Simulation summary

Within MACE-MPA-0 (machine-learned potential), monoclinic AsP₄TaO₁₀ in Pc, monoclinic is found to have a modulus of rigidity (Hill average) of 17.84 GPa and a Hill Young's modulus E_H of 46.76 GPa.

Within MACE-MPA-0 (machine-learned potential), cubic WNbCo₄ in F4̄3m, cubic is found to have a modulus of rigidity (Hill average) of 85.69 GPa, a Hill Young's modulus E_H of 229.6 GPa, a C11 of 345.2 GPa, a C12 of 185.6 GPa, a C44 of 89.87 GPa and a Poisson's ratio (Hill) of 0.340.

Within PET-OMat-S (machine-learned potential), trigonal Co₂Pt₂SiGe in P3m1, trigonal is found to have a modulus of rigidity (Hill average) of 51.85 GPa, a Hill Young's modulus E_H of 140.1 GPa, a C11 of 261.9 GPa, a C12 of 150.6 GPa, a C13 of 125.5 GPa and a C33 of 158.2 GPa.

Within DFT (PBEsol), monoclinic Ga₄Al₂As₅Sb in Pm, monoclinic is found to have a modulus of rigidity (Hill average) of 38.49 GPa and a Hill Young's modulus E_H of 96.41 GPa.

Within PET-OMat-S (machine-learned potential), tetragonal Y₂PdInSn₄ in P4/mmm, tetragonal is found to have a modulus of rigidity (Hill average) of 18.87 GPa, a Hill Young's modulus E_H of 51.60 GPa, a C11 of 80.60 GPa, a C12 of 65.87 GPa, a C13 of 50.25 GPa and a C33 of 89.14 GPa.

D022 niobium trialuminide in I4/mmm, tetragonal was studied in PET-MAD-S 1.6 (machine-learned potential), where its modulus of rigidity (Hill average) equals 94.87 GPa, its Hill Young's modulus E_H equals 226.0 GPa, its C11 equals 217.0 GPa, its C12 equals 100.4 GPa, its C13 equals 53.82 GPa and its C33 equals 248.3 GPa.

trigonal Al₃P₂As in P3m1, trigonal was studied in GFN1-xTB (tight binding), where its modulus of rigidity (Hill average) equals 34.53 GPa, its Hill Young's modulus E_H equals 88.83 GPa, its C11 equals 123.6 GPa, its C12 equals 46.46 GPa, its C13 equals 38.05 GPa and its C33 equals 131.4 GPa.

rhombohedral AgCo₇O₈ in R3̄m, rhombohedral was studied in PET-OMat-S (machine-learned potential) (remark: doubtful: it relaxed to a cell whose proportions differ from the given one's by over 8%), where its modulus of rigidity (Hill average) equals 50.10 GPa, its Hill Young's modulus E_H equals 136.0 GPa, its Poisson's ratio (Hill) equals 0.357, its longitudinal wave speed c_L in a polycrystal equals 5.820 km s⁻¹, its v_t (polycrystal) equals 2.741 km s⁻¹ and its Debye characteristic temperature from elastic data equals 425.0 K.

wurtzite gallium(III) arsenide was studied in DFT (PBEsol), where its modulus of rigidity (Hill average) equals 42.80 GPa, its Hill Young's modulus E_H equals 106.6 GPa, its C11 equals 132.7 GPa, its C12 equals 45.17 GPa and its C13 equals 29.04 GPa. Experiment gives GaAs (F-43m) a shear modulus of 48.7 GPa and a Young's modulus of 119 GPa (single crystal).

Within WC, SiO2 in Pna21 is found to have a modulus of rigidity (Hill average) of 31.90 GPa, a Hill Young's modulus E_H of 64.86 GPa, a Poisson's ratio (Hill) of 0.016, a longitudinal wave speed c_L in a polycrystal of 5.132 km s⁻¹ and a v_t (polycrystal) of 3.599 km s⁻¹. Experimentally, SiO2 (amorphous) has a Poisson's ratio of 0.17, a longitudinal speed of sound of 5.93 km/s and a transverse speed of sound of 3.76 km/s. Experimentally, SiO2 (amorphous, vitreous silica) has a shear modulus of 31.1 GPa (298 K). Experimentally, SiO2 (amorphous, vitreous) has a Young's modulus of 73 GPa (298 K).

Within SevenNet-l3i5 (machine-learned potential), orthorhombic HfSiO₄ (hafnium orthosilicate) in Cmmm, orthorhombic is found to have a modulus of rigidity (Hill average) of 127.9 GPa and a Hill Young's modulus E_H of 326.3 GPa. When HfSiO4 (I41/amd) is measured, the Young's modulus is 297 GPa (powder, nanoindentation).

Ba2BiTaO6 in C2/m was studied in DFT (PBEsol), where its modulus of rigidity (Hill average) equals 45.25 GPa, its Hill Young's modulus E_H equals 122.0 GPa, its Poisson's ratio (Hill) equals 0.349, its longitudinal wave speed c_L in a polycrystal equals 4.891 km s⁻¹ and its v_t (polycrystal) equals 2.358 km s⁻¹.

Within PET-MAD-S 1.6 (machine-learned potential), SnSiO4 in Cmmm is found to have a modulus of rigidity (Hill average) of 139.3 GPa and a Hill Young's modulus E_H of 353.2 GPa.

CdHgZn2S4 in P3m1 was studied in PET-OMAD-S (machine-learned potential), where its modulus of rigidity (Hill average) equals 22.36 GPa, its Hill Young's modulus E_H equals 60.23 GPa, its C11 equals 90.75 GPa, its C12 equals 49.69 GPa, its C13 equals 47.25 GPa and its C33 equals 124.8 GPa.

tetragonal Ti₂WMoAl₁₂ in I4/mmm, tetragonal was studied in PET-MAD-S 1.6 (machine-learned potential), where its modulus of rigidity (Hill average) equals 88.93 GPa, its Hill Young's modulus E_H equals 212.4 GPa, its C11 equals 292.1 GPa, its C12 equals 25.07 GPa, its C13 equals 37.74 GPa and its C33 equals 256.7 GPa.

trigonal Ga₃AlN₂P₂ in P3m1, trigonal was studied in DFT (PBEsol), where its modulus of rigidity (Hill average) equals 59.62 GPa, its Hill Young's modulus E_H equals 152.5 GPa, its C11 equals 192.2 GPa, its C12 equals 79.73 GPa, its C13 equals 60.52 GPa and its C33 equals 252.4 GPa.

C15 ScIr2 in Fd-3m was studied in PET-OMat-S (machine-learned potential), where its modulus of rigidity (Hill average) equals 96.41 GPa, its Hill Young's modulus E_H equals 250.8 GPa, its C11 equals 304.7 GPa, its C12 equals 162.1 GPa, its C44 equals 118.0 GPa and its Poisson's ratio (Hill) equals 0.301.

Within DFT-LDA, rhombohedral CdCl₂ (cadmium(II) chloride) in R3̄m, rhombohedral is found to have a modulus of rigidity (Hill average) of 11.53 GPa, a Hill Young's modulus E_H of 29.91 GPa, a C11 of 62.74 GPa, a C12 of 24.47 GPa and a C13 of 12.93 GPa.

Within PET-MAD-S 1.6+D3(BJ) (machine-learned potential), wurtzite magnesium telluride is found to have a modulus of rigidity (Hill average) of 12.38 GPa, a Hill Young's modulus E_H of 33.32 GPa, a C11 of 53.34 GPa, a C12 of 28.84 GPa, a C13 of 24.63 GPa and a C33 of 60.25 GPa.

hexagonal LiBaP in P6̄2m, hexagonal was studied in MACE-MPA-0 (machine-learned potential), where its modulus of rigidity (Hill average) equals 11.21 GPa, its Hill Young's modulus E_H equals 30.61 GPa, its C11 equals 43.29 GPa, its C12 equals 37.88 GPa, its C13 equals 26.19 GPa and its C33 equals 77.89 GPa.

Within DFT (r2SCAN), trigonal In₂PAs in P3m1, trigonal is found to have a modulus of rigidity (Hill average) of 31.40 GPa, a Hill Young's modulus E_H of 80.88 GPa, a C11 of 109.0 GPa, a C12 of 46.20 GPa and a C13 of 33.61 GPa.

Within DFT (PBEsol), B1 barium monoxide is found to have a modulus of rigidity (Hill average) of 38.47 GPa, a Hill Young's modulus E_H of 99.19 GPa, a C11 of 138.3 GPa, a C12 of 48.46 GPa and a C44 of 34.68 GPa. When it is measured, the shear modulus is 36.7 GPa, the C11 is 125.7 GPa (single crystal, 293 K, ultrasonic), the C12 is 48.1 GPa (single crystal, 293 K, ultrasonic) and the C44 is 33.7 GPa (experimental value quoted from Madelung's handbook).

monoclinic HfSn₃S₈ in C2/m, monoclinic was studied in MACE-MPA-0+D3(BJ) (machine-learned potential), where its modulus of rigidity (Hill average) equals 25.61 GPa, its Hill Young's modulus E_H equals 64.51 GPa and its Poisson's ratio (Hill) equals 0.259.

rhombohedral SiC (silicon carbide) in R3̄m, rhombohedral was studied in MEAM (force field), where its modulus of rigidity (Hill average) equals 178.2 GPa, its Hill Young's modulus E_H equals 378.2 GPa, its C11 equals 391.3 GPa, its C12 equals 44.81 GPa, its C13 equals -20.06 GPa and its C33 equals 502.5 GPa. Measurements on SiC (6H, P63mc) find a shear modulus of 194 GPa (ceramic, representative of fully dense polycrystal). Measurements on SiC (α, P63mc) find a Young's modulus of 420 GPa (ceramic, pressureless sintered, about 96-99% dense, with sintering additives).